When Ga$_{4}$Se$_{3}$S (space group Pmc2$_{1}$, orthorhombic) is calculated with PET-OMat-S+D3(BJ) (machine-learned potential), the volume is 24 Å³/atom.
We ran PBEsol on BaAl$_{2}$O$_{4}$ (space group Ama2, orthorhombic) and found that its volume is 15 Å³/atom. In experiments on BaAl2O4 (P6322), the volume is 14.82 Å³/atom (diffraction).
We ran r²SCAN on Hf4SiC2 (space group Cmcm) and found that its volume is 15 Å³/atom.
When Hf$_{4}$Zr$_{2}$CoBi$_{2}$ (space group Amm2, orthorhombic) is calculated with r²SCAN, the volume is 22 Å³/atom.
When AlTaS4 (space group P2/m) is calculated with rev-vdW-DF2, the volume is 20 Å³/atom.
When Ca$_{3}$Pd$_{4}$Bi$_{2}$ (space group C2/m, monoclinic) is calculated with PBEsol, the volume is 23 Å³/atom.
We ran PBEsol on Ti$_{3}$MnCo$_{4}$ (space group Im-3m, cubic) and found that its volume is 12 Å³/atom.
We ran rSCAN on Al$_{4}$AsP$_{3}$ (space group Pm-3m, cubic) and found that its volume is 16 Å³/atom.